Task: estimate the PBEsol result for hexagonal La2O3 (space group P-3m1).
Answer: cell volume per atom 16.0 Å^3/atom
In experiments on La2O3 (Ia-3), the volume is 18.62 Å³/atom (diffraction).

Q: What does PET-OMat-S (machine-learned potential) give for InAl2NAs2 (space group P1)?
A: The cell volume per atom is 19.8 Å^3/atom.

Task: estimate the WC result for MgHgSe2 (space group Pmn21).
Answer: cell volume per atom 26.9 Å^3/atom

Q: What does r2SCAN give for Al<sub>2</sub>AsGaIn<sub>3</sub>N<sub>3</sub>P<sub>2</sub> (space group P1, triclinic)?
A: The cell volume per atom is 17.8 Å^3/atom.

Q: What does SevenNet-0+D3(BJ) (machine-learned potential) give for Hf<sub>2</sub>Se<sub>6</sub>Zr (space group P-31m, trigonal)?
A: The cell volume per atom is 24.2 Å^3/atom.

Q: What does HSEsol give for BaGe<sub>2</sub>Rh<sub>3</sub> (space group P6/mmm, hexagonal)?
A: The cell volume per atom is 17.6 Å^3/atom.

Task: estimate the r2SCAN result for BaCuSi (space group P-6m2, hexagonal).
Answer: cell volume per atom 25.1 Å^3/atom

Q: What does PET-OMat-S+D3(BJ) (machine-learned potential) give for CsTe<sub>2</sub>Ti (space group C2/c, monoclinic)?
A: The cell volume per atom is 39.6 Å^3/atom.

Task: estimate the BEEF-vdW result for AsRhTe (space group P2<sub>1</sub>3, cubic).
Answer: cell volume per atom 20.6 Å^3/atom

Q: What does PET-OMat-S (machine-learned potential) give for Cd4SnSe5 (space group I4/mmm)?
A: The cell volume per atom is 24.5 Å^3/atom.

Task: estimate the r2SCAN result for NiAs-type IrSn (space group P63/mmc).
Answer: cell volume per atom 19.4 Å^3/atom
In experiments on it, the volume is 19.05 Å³/atom (diffraction).

Q: What does r2SCAN give for AsBiNi<sub>4</sub>Sb<sub>2</sub>Zr<sub>3</sub> (space group I222, orthorhombic)?
A: The cell volume per atom is 19.8 Å^3/atom.

Task: estimate the r2SCAN result for MgMo2Si2 (space group P4/mbm).
Answer: cell volume per atom 14.5 Å^3/atom

Task: estimate the MACE-MPA-0 (machine-learned potential) result for Pd<sub>2</sub>Sc<sub>2</sub>Sn (space group R-3m, rhombohedral).
Answer: cell volume per atom 18.6 Å^3/atom

Task: estimate the r2SCAN result for Bi<sub>3</sub>SSb<sub>2</sub> (space group C2/m, monoclinic).
Answer: cell volume per atom 29.9 Å^3/atom

Task: estimate the r2SCAN result for Cr3Si-type SiTa<sub>3</sub>.
Answer: cell volume per atom 16.6 Å^3/atom

Q: What does r2SCAN+D3(BJ) give for Br<sub>2</sub>Sb<sub>2</sub>SeTe (space group Pm, monoclinic)?
A: The cell volume per atom is 31.7 Å^3/atom.

Task: estimate the PBEsol result for AuMnO<sub>3</sub> (space group P2<sub>1</sub>/m, monoclinic) (remark: not the ground state).
Answer: cell volume per atom 12.7 Å^3/atom

Task: estimate the r2SCAN result for Al<sub>3</sub>BGaN<sub>5</sub> (space group Cm, monoclinic).
Answer: cell volume per atom 9.7 Å^3/atom

Q: What does PBEsol give for As<sub>2</sub>BaMgSn (space group Cmc2<sub>1</sub>, orthorhombic)?
A: The cell volume per atom is 27.4 Å^3/atom.

Q: What does PBEsol give for SC16 gallium arsenide?
A: The cell volume per atom is 21.1 Å^3/atom.
In experiments on GaAs (F-43m), the volume is 22.59 Å³/atom (diffraction).

Q: What does SevenNet-l3i5 (machine-learned potential) give for AgAlBaGa<sub>2</sub> (space group C2, monoclinic)?
A: The cell volume per atom is 23.4 Å^3/atom.

Q: What does r2SCAN give for Br<sub>4</sub>HgInPbTl (space group Cm, monoclinic)?
A: The cell volume per atom is 34.0 Å^3/atom.

Q: What does r2SCAN give for SbSc<sub>2</sub>Se (space group Pmmn, orthorhombic)?
A: The cell volume per atom is 23.5 Å^3/atom.